PBEsol gives ZrHf2CN2 (space group C2) (C2-type ordering) a crystal density of 11.45 g/cm3, a ⟨dNN⟩ of 2.256 Å, a unit-cell edge length a of 5.577 Å, a lattice parameter b of 9.663 Å, a unit cell dimension c of 5.576 Å and a lattice parameter β (conventional cell) of 109.5 deg.

PBEsol predicts that LaCa7 (space group P-6m2) (-3% biaxial (0001) strain at constant perpendicular cell length) has a density of states N(E) averaged over approximately EF ± 0.2 eV of 1.438 states/eV per atom, a ΔE vs. the undeformed cell of 13.47 meV atom⁻¹ and a mean in-plane normal stress in the tension-positive convention of -1.741 GPa.

PBE gives GaSc2N3 (space group P-3m1) a single-crystal elastic constant C13 of 91.12 GPa, a single-crystal elastic constant C33 of 410.5 GPa, a single-crystal elastic constant C44 of 85.97 GPa, a Poisson's ratio (Hill) of 0.280, a vL (polycrystal) of 8.156 km s⁻¹ and a polycrystalline shear wave velocity of 4.507 km s⁻¹.

PET-MAD-S 1.6 (machine-learned potential) predicts that ZnCdS2 (space group P3m1) (P3m1 atomic arrangement with 12% mixed pairs) has a ΔEf of -0.89 eV/atom.

MACE-MPA-0 (machine-learned potential) predicts that InSc4N5 (space group R-3m) ((0001) plane strained biaxially by -3%) has a ΔE vs. the undeformed cell of 32.56 meV atom⁻¹ and a mean in-plane normal stress in the tension-positive convention of -15.54 GPa.

LDA gives SmAlGe (space group I41md) a density of states N(E) averaged over approximately EF ± 0.2 eV of 3.647 states/eV per atom, a spin polarization P close to the Fermi level of 90.62 % and a largest atomic spin magnetic moment of 5.413 μB.

PET-MAD-S 1.6 (machine-learned potential) gives Zn2Cd2SeTe3 (space group R3m) a single-crystal elastic constant C44 of 15.07 GPa, a Poisson's ratio (Hill) of 0.320, a vL (polycrystal) of 3.479 km s⁻¹, a polycrystalline shear wave velocity of 1.791 km s⁻¹ and a Debye temperature from elastic constants of 191.8 K.

PBEsol predicts that a nanosheet of ReMoS4 (uniaxial ε = -0.5% along the shortest lattice translation) (remark: without LO-TO splitting) has a highest Γ-point phonon frequency of 415 1/cm.

r2SCAN gives WBa3S6 (space group Fm-3m) a direction-averaged hole mass mh (harmonic mean) of 0.823 m_0.

PBEsol+D3(BJ) gives Cd6SSe3Te2 (space group P3m1) (remark: doubtful: it includes the strain energy of another functional's geometry) a ΔEf of -0.40 eV/atom.

SCAN predicts that TiHfGe2 (space group Pmmn) has a calculated electronic band gap of 0.00 eV.

PBE predicts that Ti2ZrHfO8 (space group I-4m2) has a V/N of 12.4 Å³/atom.

PBEsol predicts that W2Rh3Co3 (space group Amm2) (+1% uniaxial strain along [001]) has a longest center-to-vertex distance in the Co coordination polyhedron of 2.761 Å and a strain averaged over the two transverse directions of -0.268 %.

PBE predicts that CuHgSBr (space group Pmma) (+2% biaxial strain in the (100) plane) (remark: doubtful) has a direction-averaged hole mass mh (harmonic mean) of 1.130 m_0.

PBEsol predicts that Al2CoIr (space group P4/mmm) ([110] axis strained uniaxially by -2%) has a unit-cell edge length a of 2.898 Å, a unit cell dimension c of 5.833 Å, a crystal density of 10.35 g/cm3, a ⟨dNN⟩ of 2.470 Å, a shortest Co–neighbor distance in the first coordination shell of 2.443 Å and a longest center-to-vertex distance in the Co coordination polyhedron of 2.483 Å.

PBEsol gives Al4PAs2Sb (space group P3m1) a direction-averaged hole mass mh (harmonic mean) of 0.270 m_0, a G_Hill of 35.73 GPa, an isotropic Young's modulus in the Voigt–Reuss–Hill (VRH) scheme of 91.40 GPa, a single-crystal elastic constant C11 of 121.5 GPa and a single-crystal elastic constant C12 of 46.72 GPa.

PBE predicts that orthorhombic GeS (space group Pnma) has a calculated electronic band gap of 1.09 eV. Measurements on GeS (Pnma) find a band gap of 1.65 eV.

revTPSS gives Ni3CoFe2B6 (space group Amm2) (-2.25% biaxial (010) strain at constant perpendicular cell length) a density of states N(E) averaged over approximately EF ± 0.4 eV of 0.419 states/eV per atom, a spin polarization P close to the Fermi level of -7.96 % and a largest atomic spin magnetic moment of 1.131 μB.

SevenNet-0 (machine-learned potential) predicts that SnGe9 (space group R3m) has a V/N of 25.0 Å³/atom.

PBE gives TaBiCs4Cl12 (space group P-3m1) a direction-averaged hole mass mh (harmonic mean) of 3.152 m_0.

LDA predicts that wurtzite GaN (space group P63mc) (remark: without LO-TO splitting) has a highest Γ-point phonon frequency of 720 1/cm. As measured, GaN (P63mc) has a highest zone-centre phonon of 692 cm⁻¹ (300 K, inelastic x-ray scattering).

PBEsol gives Zr4CN3 (space group R-3m) (+1.5% biaxial strain in the (10-10) plane, other dimensions held) a density of states N(E) averaged over approximately EF ± 0.2 eV of 0.306 states/eV per atom, a ΔE vs. the undeformed cell of 9.929 meV atom⁻¹ and a mean in-plane normal stress in the tension-positive convention of 8.683 GPa.

PBEsol gives Tl2AuCuO2 (space group C2/m) a bulk modulus of 21 GPa.

PBE predicts that In2Al3As4Sb (space group R3m) (+1.6% uniaxial strain along [11-20], other dimensions held) has a calculated smallest direct gap of 0.240 eV.